Computed values

Within DFT-r2SCAN, Sr2GaSi (strontium gallium silicide) in P21/m, no. 11 is found to have a reflectance (450 nm) of 43 %, a reflectance (550 nm) of 40 %, a reflectance (633 nm) of 45 % and a reflectance (650 nm) of 43 %.
Within r2SCAN+rVV10, ordered CdTe0.2S0.8 in P3m1, no. 156 is found to have a bulk modulus of 57 GPa.
Within DFT-r2SCAN, the Mg-Pd-In compound Mg6PdIn in P4/mmm, no. 123 is found to have a field gradient Vzz (Pd) of -0.59 ×10²¹ V/m², a field gradient's asymmetry (Pd) of 0.00, a quadrupole coupling size (Pd) of 9.41 MHz, a highest NQR line (Pd) of 2.82 MHz, a field gradient Vzz (In) of 3.60 ×10²¹ V/m² and a field gradient's asymmetry (In) of 0.00.
the Sr-Pt-In compound Sr2PtIn in Amm2, no. 38 was studied in DFT-r2SCAN, where its plasma frequency equals 3.73 eV, its rms Fermi velocity equals 5.09 ×10⁵ m/s, its resistivity times mean free path equals 19.8 ×10⁻¹⁶ Ω m², its lowest plasma frequency equals 2.31 eV, its highest plasma frequency equals 4.64 eV and its resistivity times mean free path along best axis equals 13.8 ×10⁻¹⁶ Ω m².
Within DFT-r2SCAN, the Lu-Ru compound LuRu in Pm-3m, no. 221 is found to have an electrons per atom (filled shells, Lu 5d) of 2.1, a band centre from the Fermi level (filled shells, Lu 5d) of -1.93 eV, an electrons per atom (filled shells, Lu 4f) of 14, a band centre from the Fermi level (filled shells, Lu 4f) of -3.57 eV, an electrons per atom (filled shells, Ru 4d) of 7.5 and a band centre from the Fermi level (filled shells, Ru 4d) of -1.47 eV.
the Ba-Ca-Mg compound Ba2Ca2Mg15 in R-3m, no. 166 was studied in DFT-r2SCAN, where its interband ε2 (3 eV) equals 4.5 and its interband ε2 (5 eV) equals 1.7.
Bi2GeTe4 in R-3m, no. 166 was studied in r2SCAN+rVV10, where its elastic constant (C11) equals 78.4 GPa, its elastic constant (C12) equals 17.4 GPa, its elastic constant (C13) equals 19.3 GPa, its elastic constant (C33) equals 37.7 GPa, its elastic constant (C44) equals 23.6 GPa and its elastic constant (C14) equals 11.5 GPa.
Within DFT-r2SCAN, ScPt2Cu in P4/mmm is found to have a reflectance (450 nm) of 61 %, a reflectance (550 nm) of 60 %, a reflectance (633 nm) of 64 % and a reflectance (650 nm) of 64 %.
CaV2O6 (calcium vanadium oxide) in C2/m, no. 12 was studied in DFT-r2SCAN, where its hole mass (at 14° from the normal to the ab plane) equals 4.1 m_e, its hole mass (along b) equals 5.0 m_e and its hole mass (at 14° from a) equals 9.6 m_e.
Within DFT-r2SCAN, the Y-Ir-Al compound YIr2Al10 in Cmcm, no. 63 is found to have a states at the Fermi level per eV per atom of its element (Y 4d) of 0.68, a states at the Fermi level per eV per atom of its element (Ir 5d) of 0.23 and a states at the Fermi level per eV per atom of its element (Al 3p) of 0.18.
Within r2SCAN+U, FeTa3(PO4)6 in R3, no. 146 is found to have a nearest neighbours (P–O) of 1.49 Å, a nearest neighbours (Ta–O) of 1.94 Å and a nearest neighbours (Fe–O) of 1.98 Å.
C18H12ClCu2N4O2 in Ama2 was studied in r2SCAN+rVV10, where its electrons per atom (filled shells, N 2p) equals 3.5, its band centre from the valence band top (filled shells, N 2p) equals -5.48 eV, its electrons per atom (filled shells, H 1s) equals 0.7, its band centre from the valence band top (filled shells, H 1s) equals -6.43 eV, its electrons per atom (filled shells, Cl 3p) equals 5.7 and its band centre from the valence band top (filled shells, Cl 3p) equals -1.31 eV.
Ba2CrO4 (barium chromium oxide) in Pnma, no. 62 was studied in r2SCAN+U, where its mean Bader charge (Ba) equals 1.58 e, its mean Bader charge (Cr) equals 1.89 e and its mean Bader charge (O) equals -1.27 e.
Within DFT-r2SCAN, AgTaS3 (silver tantalum sulfide) in Pnma, no. 62 is found to have a volume of 23.0 Å³/atom. In experiments on AgTaS3 (Cmc21), the volume is 18.39 Å³/atom (diffraction).
the Nb-Rh-Au compound Nb2RhAu in P4/mmm, no. 123 was studied in DFT-r2SCAN, where its mean Bader basin volume (Nb) equals 14.0 Å³, its mean Bader basin volume (Rh) equals 17.5 Å³ and its mean Bader basin volume (Au) equals 19.7 Å³.
La3Ni3Zn in Cmcm was studied in DFT-r2SCAN, where its energy of formation equals -0.30 eV/atom.